Computed values

| crystal | symmetry | method | result | lab value |
|---|---|---|---|---|
| Cr2InKF6 | I422 | r2SCAN+U | cell volume per atom 15.0 Å^3/atom | - |
| CrSeCl | Pnma | DFT-PBE | cell volume per atom 21.9 Å^3/atom | - |
| C2H6O2Se | P-1 | r2SCAN+D4 | cell volume per atom 9.7 Å^3/atom | - |
| NiTlCl3 | R-3m | DFT-HSE06 | calculated band gap E_g 3.92 eV | - |
| Li10Cu2BN5 | R-3m | DFT-r2SCAN | magnetization M 0.00 μB/atom | - |
| ReNbB | P-62m | DFT-r2SCAN | magnetization M 0.00 μB/atom | - |
| TlCsBr3 | Fm-3m | r2SCAN+rVV10 | cell volume per atom 38.5 Å^3/atom | - |
| Ra3In2O5Cl2 | I4/mmm | DFT-HSE06 | calculated band gap E_g 2.60 eV | - |
| CrCuLiF6 | C2 | r2SCAN+U | cell volume per atom 10.5 Å^3/atom | - |
| Zn(OH)2·3H2O | P1 | DFT-r2SCAN | cell volume per atom 7.6 Å^3/atom | - |
| sodium trifluoromanganate | R3 | DFT-r2SCAN | ΔE_f -2.91 eV atom⁻¹ | - |
| RbB2O3F | P3 | DFT-r2SCAN | magnetization M 0.00 μB/atom | - |
| BaCa4Mg4In | P4/m | DFT-PBE | magnetization M 0.00 μB/atom | - |
| PdNiAc2O6 | R-3 | r2SCAN+U | maximum local moment m_max 1.61 μB; μ_0M 0.00 T; energy of the lowest non-ferromagnetic order relative to the ferromagnetic state -40 meV per magnetic atom | - |
| Pt3MgSr2 | R-3m | DFT-PBE | mass density 10.24 g/cm^3; energy above the lowest-energy combination of other phases 33 meV/atom; cohesive energy (E_coh) 4.35 eV atom⁻¹; D(E_F) 0.33 per eV per atom | - |
| BiTe | P-3m1 | vdW-DF-cx | ΔE_f -0.18 eV atom⁻¹ | formation enthalpy -34 kJ/mol, or -0.1762 eV/atom (298 K, EMF of concentration cells) |